| compound | space group | case | functional | remark | result | expt. |
|---|---|---|---|---|---|---|
| orthorhombic HfTiN | Cmmm, orthorhombic | +1.2% [010] uniaxial strain | PBE | - | mean atomic volume 14.1 Å³ per atom | - |
| rhombohedral Al2NP | R3m, rhombohedral | - | r2SCAN | - | mean atomic volume 15.0 Å³ per atom | - |
| 1T-SnS2 | - | - | GW (G0W0@PBE) | - | computed energy gap 2.05 eV | band gap = 2.48 eV (2H polytype, hexagonal layered, single crystal, 0 K, FTIR optical absorption) |
| PbBi2Te4 | - | sheet | vdW-DF-C09 | - | ionization energy 5.44 eV | - |
| tetragonal NaAuSe | P4/nmm, tetragonal | - | PET-OMat-S (machine-learned potential) | - | ΔHf -0.45 eV per atom | - |
| monoclinic TaPtSe4 | P2/m, monoclinic | - | r2SCAN+rVV10 | doubtful: it includes the strain energy of another functional's geometry | ΔHf -0.55 eV per atom | - |
| hexagonal MoReTe4 | P-6m2, hexagonal | pressure: 3 GPa | PBEsol | - | net magnetization 0.08 μ_B/atom | - |
| cubic ordered Sn0.625Si0.375 | P-43m, cubic | - | MACE-MPA-0 (machine-learned potential) | - | lowest zone-center optical phonon frequency (negative if imaginary) 52.40 cm^-1 | - |
| tetragonal La2NiSiO6 | P4/mmm, tetragonal | - | PBEsol | - | DOS within ~0.2 eV of EF 0.162 states/eV per atom; spin polarization near the Fermi level -55.07 % | - |
| monoclinic CuInCl4 | P2/m, monoclinic | - | optB88-vdW | doubtful: it includes the strain energy of another functional's geometry | ΔHf -1.03 eV per atom | - |
| orthorhombic TaW | Cmm2, orthorhombic | - | PBE | - | DOS within ~0.2 eV of EF 0.724 states/eV per atom | - |
| orthorhombic PbAu2ZrSe4 | Imm2, orthorhombic | - | PBE | - | ΔHf -0.39 eV per atom | - |
| CsPbClI2 | Pmmm | at 4 GPa | PBE | - | mean atomic volume 38.1 Å³ per atom | - |
| CaZnO2 | P3m1 | -1% biaxial strain in the (0001) plane | PBEsol | - | ΔE vs. the undeformed cell 2.226 meV/atom; average of the two in-plane principal stresses (tension taken as positive) -2.894 GPa | - |
| LuKTe2 | I4/mcm | - | vdW-DF-C09 | - | me* 0.99 m₀ | - |
| zircon-type CeVO4 | - | - | PET-OMat-S (machine-learned potential) | - | mean atomic volume 14.9 Å³ per atom | volume = 14.83 Å³/atom (diffraction) |
| NaCuH2S2 | Pccm | - | PBE | - | mean atomic volume 17.1 Å³ per atom | - |
| wurtzite AlN | - | under biaxial strain of +3.6% in the (0001) plane | PET-MAD-S 1.6 (machine-learned potential) | - | ΔE vs. the undeformed cell 33.71 meV/atom; average of the two in-plane principal stresses (tension taken as positive) 13.49 GPa | - |
| tetragonal Ca2AuGaO4 | P4/mmm, tetragonal | - | LAK | - | DOS within ~0.2 eV of EF 0.142 states/eV per atom | - |
| ZrVMo2 | P2/m | - | r2SCAN | - | DOS within ~0.2 eV of EF 1.094 states/eV per atom; average electron speed at the Fermi level 4.055 10⁵ m/s; Hill shear modulus 47.69 GPa; Hill Young's modulus EH 131.7 GPa; Poisson's ratio from the Hill-averaged bulk and shear moduli 0.380; polycrystalline longitudinal sound velocity 5.403 km s⁻¹ | - |
| rhombohedral Ti4Pt3NiGe4 | R3m, rhombohedral | under biaxial strain of +3% in the (0001) plane | PET-OMat-S (machine-learned potential) | - | mean atomic volume 17.9 Å³ per atom | - |
| monoclinic WV5N6 | C2/m, monoclinic | - | r2SCAN | - | computed energy gap 0.00 eV | - |
| Mn3Co2Ni | P4/mmm | - | PBE | - | mean atomic volume 11.9 Å³ per atom | - |
| orthorhombic BaTiO3 | - | under biaxial strain of -2.4% in the (001) plane | PBEsol | doubtful | maximum first-shell Ba–neighbour separation r_max 2.974 Å | - |
| Ag3AsO3 | R3c | +1% biaxial strain in the (0001) plane | PBEsol | - | hole effective mass (harmonic mean over directions) 1.140 m₀; ΔE vs. the undeformed cell 0.682 meV/atom; average of the two in-plane principal stresses (tension taken as positive) 0.955 GPa | - |
| monoclinic Cs5RbMn2O5 | Cm, monoclinic | - | r2SCAN | - | largest atomic spin magnetic moment 4.250 Bohr magnetons | - |
| wurtzite InAs | P63mc, hexagonal | - | CHGNet 0.3.0 (machine-learned potential) | without LO-TO splitting | highest-frequency Γ mode without LO–TO splitting 140 cm^-1 | InAs (P63mc): highest zone-centre phonon = 217.2 cm⁻¹ (nanostructure, 78 K, Raman scattering) |
| trigonal ordered Si0.5Ge0.5 | P3m1, trigonal | -1.5% [1-100] uniaxial strain | GFN1-xTB (tight binding) | - | mean atomic volume 23.0 Å³ per atom | - |
| rhombohedral Sc4Te2Se | R-3m, rhombohedral | - | PBE | - | DOS within ~0.2 eV of EF 1.016 states/eV per atom | - |
| B2 RuAl | Pm-3m, cubic | under biaxial strain of +0.5% in the (111) plane | PBE | - | mean atomic volume 13.6 Å³ per atom | unstrained RuAl (Pm-3m): volume = 13.39 Å³/atom (diffraction) |
| In2PAs | Pmn21 | - | PBEsol | - | mean atomic volume 26.7 Å³ per atom | - |
| BaCaTi2O6 | P4/mmm | -1.5% biaxial strain in the (001) plane | PBEsol | - | mean atomic volume 11.8 Å³ per atom | - |